CaGaN (No. 129) by PET-OMAD-S (machine-learned potential) -> single-crystal elastic constant C44 43.55 GPa, Poisson's ratio (Voigt–Reuss–Hill average) 0.261, longitudinal sound speed in the polycrystalline material 5.770 km/s, transverse acoustic velocity vT in polycrystalline form 3.282 km/s, elastic Debye temperature θD 435.5 K
VMoC (P31m) by PET-OMat-S (machine-learned potential) -> cell volume per atom 11.8 Å³/atom
cubic strontium fluoride (No. 225), starting from the CaF2 prototype by PET-OMat-S (machine-learned potential) -> isotropic average of the lattice thermal conductivity tensor at room temperature 6.208 W/mK, isotopically pure lattice thermal conductivity κ_pure at room temperature, averaged over x, y and z 6.215 W/mK [measured: thermal conductivity 0.1 W/(cm K)]
Rb2PdS2 (Immm), -0.5% uniaxial strain along [100] by r2SCAN+SOC -> strain-induced change in total energy 0.192 meV atom⁻¹, uniaxial stress (+ tensile, − compressive) -0.464 GPa
Fr2KSbH2F4 (I4/mmm) by DFT-r2SCAN -> harmonic mean of the directional hole effective masses 1.055 m₀
ScPdGa (No. 63) by WC -> DOS near EF (about ±0.2 eV) 0.468 states/eV per atom
Hf2NbAlC4 (Pmmm), on the lattice of Hf2ZrAlC4 by DFT-PBEsol -> DOS near EF (about ±0.2 eV) 0.146 states/eV per atom
HfNb5 (No. 12) by DFT-r2SCAN -> mean distance between the hafnium site and the 14 closest atoms 3.082 Å
InGaAsP (No. 9) by PET-OMAD-S (machine-learned potential) -> E_mix (ref. InGaP2 and InGaAs2, both I-42d) 1.055 meV atom⁻¹
Sr2CuO2F (No. 166) by DFT-r2SCAN -> unit-cell edge length a 3.944 Å, lattice parameter c 24.42 Å, D_calc 4.388 g/cm^3, mean nearest-neighbor separation 2.153 Å
In3AlN4 (No. 215), under biaxial strain of +1% in the (001) plane by DFT-r2SCAN -> strain-induced change in total energy 1.406 meV atom⁻¹, avg. in-plane stress (+ = tension) 1.674 GPa
LiLuNiSn (No. 216), under biaxial strain of +2% in the (001) plane, other dimensions fixed by OFR2 -> theoretical energy gap 0.37 eV
CoNiSi2 (P4mm), on the lattice of PtNiSi2 by DFT-PBEsol -> DOS near EF (about ±0.2 eV) 0.629 states/eV per atom, avg. Fermi velocity vF 2.565 10⁵ m/s, spin polarization around the Fermi energy -42.32 %, max. atomic spin moment ms 0.231 Bohr magnetons, intraband plasma frequency ωp (isotropic average) 3.749 eV, intraband plasma frequency ωp (E ∥ ab) 3.560 eV
CoIn2 (No. 123) by r2SCAN+rVV10 -> cell volume per atom 18.9 Å³/atom [measured: CoIn2 (Fddd): volume 18.46 Å³/atom (diffraction)]
SiGe7 (P3m1) by GFN1-xTB (tight binding) (remark: doubtful: the gap is so narrow that the bands may be crossed or inverted) -> theoretical Eg^dir 0.100 eV
W3Ge2Si4 (No. 21) by LAK (remark: doubtful: it includes the strain energy of another functional's geometry) -> ΔHf 0.04 eV per atom
Sc2Co2MnFeGe4 (No. 21) by DFT-HSE06 (remark: not the ground state; doubtful: the cells may be in different spin or electronic states, so their differences needn't come from the stated change) -> E_mix (ref. ScCoFeGe2 and ScCoMnGe2, both I-4m2) -150.4 meV atom⁻¹
LiZrCu4 (No. 216), sheared by +4.5% between the [110] and [001] axes by optB88-vdW -> DOS near EF (about ±0.2 eV) 0.591 states/eV per atom, strain-induced change in total energy 5.197 meV atom⁻¹, tangential stress 2.563 GPa
Ta4Cr3 (P6/mmm) by BEEF-vdW (remark: without LO-TO splitting) -> maximum zone-center phonon frequency (no LO-TO splitting) 304 1/cm
CdZnSn (No. 186) by DFT-HSE06 (remark: doubtful: it includes the strain energy of another functional's geometry) -> ΔHf 0.12 eV per atom
Y2SbSe (No. 12) by AM05 -> DOS near EF (about ±0.4 eV) 0.393 states/eV per atom
Ge3Si7 (No. 44) by DFT-PBEsol -> cell volume per atom 20.8 Å³/atom
In2SbBi (No. 115) by DFT-PBEsol -> ΔHf 0.00 eV per atom
Zn3Te2Se (No. 71) by DFT-r2SCAN -> cell volume per atom 22.0 Å³/atom